Calculated properties

DFT-r2SCAN run on NiPd (space group C2/m, No. 12) finished: volume per atom = 13.0 Å³/atom
r2SCAN+rVV10 run on MnW18S35 (space group P3m1, No. 156) finished: volume per atom = 17.9 Å³/atom
r2SCAN+rVV10 run on Rb3TaTe4 (space group Pnma, No. 62) finished: volume per atom = 41.6 Å³/atom
DFT-HSE06 run on PbSi2O5 (space group P21/c, No. 14) finished: volume per atom = 16.3 Å³/atom
r2SCAN+rVV10 run on tantalum(V) oxide (space group C2, No. 5) finished: volume per atom = 10.9 Å³/atom; vs expt.: Ta2O5 (Pmmm): volume = 12.73 Å³/atom (diffraction)
r2SCAN+rVV10 run on Sn12V5S22 (space group P-1, No. 2) finished: volume per atom = 21.5 Å³/atom
DFT-HSE06 run on Rb2Zn2O3 (space group P21/c, No. 14) finished: volume per atom = 16.0 Å³/atom
DFT-HSE06 run on La5Al3Ti3O18 (space group P3, No. 143) finished: volume per atom = 11.6 Å³/atom
DFT-r2SCAN run on GaSeI (space group I41/a, No. 88) finished: volume per atom = 35.4 Å³/atom
DFT-r2SCAN run on olivine-type Ca2GeS4 finished: volume per atom = 25.4 Å³/atom
DFT-r2SCAN run on Ba7CuAl17Se32 (space group P1, No. 1) finished: volume per atom = 28.7 Å³/atom
DFT-r2SCAN run on BaLaRhTiO6 (space group P21/m, No. 11) finished: volume per atom = 12.5 Å³/atom
r2SCAN+rVV10 run on NaCaMgZrCo3Si3 (space group P4/nmm, No. 129) finished: volume per atom = 18.2 Å³/atom
DFT-HSE06 run on pyrochlore Hg2Ta2O7 finished: volume per atom = 13.1 Å³/atom
DFT-r2SCAN run on Fe3Ni4Al8 (space group Pm-3m, No. 221) finished: volume per atom = 12.5 Å³/atom
DFT-r2SCAN run on Hf3Zr3Os4Hg3 (space group I4mm, No. 107) finished: volume per atom = 18.9 Å³/atom
DFT-r2SCAN run on V27ON26 (space group P-6m2), no spin finished: volume per atom = 8.5 Å³/atom
DFT-r2SCAN run on Be11GeSe12 (space group P-31m) finished: volume per atom = 19.9 Å³/atom
r2SCAN+rVV10 run on Sn3O2F2 (space group P21/c) finished: volume per atom = 17.4 Å³/atom
r2SCAN+U+rVV10 run on Cr9Si2O15(CH3)2(BO3) (space group P-1, No. 2) finished: volume per atom = 11.6 Å³/atom
DFT-r2SCAN run on Y3TaPd12 (space group P4/mmm, No. 123) finished: volume per atom = 16.6 Å³/atom
r2SCAN+rVV10 run on Cs2F (space group P-4m2, No. 115) finished: volume per atom = 58.9 Å³/atom
DFT-HSE06 run on NaLiMgSiTe4 (space group I-4) finished: volume per atom = 32.2 Å³/atom
r2SCAN+rVV10 run on SrCaNi3 (space group P-3m1, No. 164) finished: volume per atom = 23.2 Å³/atom
DFT-r2SCAN run on AgAl5S8 (space group F-43m) finished: volume per atom = 18.5 Å³/atom
DFT-r2SCAN run on Hf2Te (space group C2/m, No. 12) finished: volume per atom = 27.7 Å³/atom
DFT-r2SCAN run on Ni3Zn2Ge4 (space group P-3m1, No. 164) finished: volume per atom = 14.8 Å³/atom
DFT-r2SCAN run on SiO2 (space group P-62c) finished: volume per atom = 18.8 Å³/atom; vs expt.: SiO2 (P3221): volume = 12.58 Å³/atom (298 K, diffraction)
DFT-r2SCAN run on Mn18Al27Si8 (space group P4mm), no spin finished: volume per atom = 12.6 Å³/atom
DFT-r2SCAN run on magnesium selenide (space group Pm-3n, No. 223) finished: volume per atom = 32.3 Å³/atom
HSE06+D3 run on Cs2Te (space group Pnma) finished: volume per atom = 45.9 Å³/atom
DFT-r2SCAN run on indium orthoborate (space group P-62c, No. 190) finished: volume per atom = 11.2 Å³/atom; vs expt.: InBO3 (R-3c): volume = 10.36 Å³/atom (296 K, diffraction)